DFT results

PbO-type iron(II) selenide
functional: r2SCAN+rVV10
B/G ratio: 1.51
compressional wave velocity: 3.19 km s⁻¹
transverse speed of sound: 1.89 km s⁻¹
Debye sound velocity vD: 2.10 km s⁻¹
TD: 226 K
κ_min: 0.51 W m⁻¹ K⁻¹
measured: Debye temperature = 223 K (in the orthorhombic phase below about 90 K, from the low-temperature heat capacity, on a single crystal)

La2SnSi [Amm2]
functional: r2SCAN
remark: metallic, and in good metals electrons carry most of the heat
B/G ratio: 1.74
compressional wave velocity: 4.21 km s⁻¹
transverse speed of sound: 2.40 km s⁻¹
Debye sound velocity vD: 2.67 km s⁻¹
TD: 259 K
κ_min: 0.53 W m⁻¹ K⁻¹

Ni3Pd3Sn2 [Pmmm]
functional: r2SCAN
remark: metallic, and in good metals electrons carry most of the heat
B/G ratio: 2.54
compressional wave velocity: 5.00 km s⁻¹
transverse speed of sound: 2.54 km s⁻¹
Debye sound velocity vD: 2.85 km s⁻¹
TD: 349 K
κ_min: 0.95 W m⁻¹ K⁻¹

MgAgAs [F-43m]
functional: r2SCAN
B/G ratio: 2.50
compressional wave velocity: 4.31 km s⁻¹
transverse speed of sound: 2.20 km s⁻¹
Debye sound velocity vD: 2.47 km s⁻¹
TD: 267 K
κ_min: 0.64 W m⁻¹ K⁻¹

CoInO6Te [P312]
functional: r2SCAN+U
B/G ratio: 1.99
compressional wave velocity: 6.82 km s⁻¹
transverse speed of sound: 3.74 km s⁻¹
Debye sound velocity vD: 4.17 km s⁻¹
TD: 557 K
κ_min: 1.6 W m⁻¹ K⁻¹

C3N2OTi6 [C2/m]
functional: r2SCAN
remark: metallic, and in good metals electrons carry most of the heat
B/G ratio: 1.39
compressional wave velocity: 10.1 km s⁻¹
transverse speed of sound: 6.10 km s⁻¹
Debye sound velocity vD: 6.75 km s⁻¹
TD: 937 K
κ_min: 2.7 W m⁻¹ K⁻¹

Cr3Ir12Mn [P4/mmm]
functional: r2SCAN
remark: metallic, and in good metals electrons carry most of the heat
B/G ratio: 1.48
compressional wave velocity: 5.58 km s⁻¹
transverse speed of sound: 3.33 km s⁻¹
Debye sound velocity vD: 3.68 km s⁻¹
TD: 457 K
κ_min: 1.2 W m⁻¹ K⁻¹

Al4GaPt3Sr2 [P-4m2]
functional: r2SCAN
remark: metallic, and in good metals electrons carry most of the heat
B/G ratio: 3.66
compressional wave velocity: 4.09 km s⁻¹
transverse speed of sound: 1.83 km s⁻¹
Debye sound velocity vD: 2.06 km s⁻¹
TD: 226 K
κ_min: 0.59 W m⁻¹ K⁻¹

MnO16P4V3 [Pm]
functional: r2SCAN+U
B/G ratio: 1.35
compressional wave velocity: 6.06 km s⁻¹
transverse speed of sound: 3.70 km s⁻¹
Debye sound velocity vD: 4.09 km s⁻¹
TD: 539 K
κ_min: 1.5 W m⁻¹ K⁻¹

AlCuGeSe4 [I-4]
functional: r2SCAN
B/G ratio: 1.61
compressional wave velocity: 4.13 km s⁻¹
transverse speed of sound: 2.41 km s⁻¹
Debye sound velocity vD: 2.67 km s⁻¹
TD: 278 K
κ_min: 0.61 W m⁻¹ K⁻¹

DyRu2SiC [Cmcm]
functional: r2SCAN
remark: metallic, and in good metals electrons carry most of the heat
B/G ratio: 2.35
compressional wave velocity: 5.86 km s⁻¹
transverse speed of sound: 3.05 km s⁻¹
Debye sound velocity vD: 3.42 km s⁻¹
TD: 413 K
κ_min: 1.1 W m⁻¹ K⁻¹

AlAu3Y4 [Pmm2]
functional: r2SCAN
remark: metallic, and in good metals electrons carry most of the heat
B/G ratio: 3.74
compressional wave velocity: 3.63 km s⁻¹
transverse speed of sound: 1.61 km s⁻¹
Debye sound velocity vD: 1.82 km s⁻¹
TD: 187 K
κ_min: 0.46 W m⁻¹ K⁻¹